DFT results

[LDA] AsN₂SbTi₄ (space group P6̄m2, No. 187): volume = 13.0 Å³ per atom
[r2SCAN+D3(BJ)-ATM] bismuth stannate (space group C2/m, No. 12): volume = 17.2 Å³ per atom
[GGA-PBEsol] CaSn₃Te₄ (space group Pm3̄m, No. 221): volume = 31.1 Å³ per atom
[HSE] MgPd₂Ru (space group P4/mmm, No. 123): volume = 14.7 Å³ per atom
[LDA] NiSi2P3 (space group Imm2), +3% uniaxial strain along [100]: volume = 16.8 Å³ per atom
[rVV10] Br₂FLa (space group P6₃/mmc, No. 194): volume = 27.0 Å³ per atom
[HSE] Ga₂GeSe (space group I4̄2d, No. 122): volume = 24.0 Å³ per atom
[HISS] Mg₂Pb₃ (space group R3̄m, No. 166): volume = 27.3 Å³ per atom
[r²SCAN] aluminum antimonide (space group F4̄3m, No. 216), +2.4% (110) biaxial strain: volume = 30.6 Å³ per atom; vs experiment: unstrained AlSb (F-43m): volume 28.86 Å³/atom (diffraction)
[r²SCAN] HfPd₂Si₄V (space group P4/mmm, No. 123): volume = 14.3 Å³ per atom
[GGA-PBEsol] F₃O₄PPb₃ (space group P1, No. 1): volume = 18.5 Å³ per atom
[PET-MAD-S 1.6+D3(BJ) (machine-learned potential)] Cs4K2Rb2SeS3 (space group Fmm2): volume = 41.3 Å³ per atom
[MS-B86bl] ThOsH6 (space group R-3m), +1% biaxial strain in the (10-10) plane: volume = 8.6 Å³ per atom
[r2SCAN+D3(BJ)] SnSi3S4Te4 (space group P1): volume = 30.4 Å³ per atom
[PET-OMat-S (machine-learned potential)] Nb₂ScZn (space group P4/mmm, No. 123): volume = 18.2 Å³ per atom
[r²SCAN] FeSi-type AlPt, +0.8% (111) biaxial strain: volume = 14.6 Å³ per atom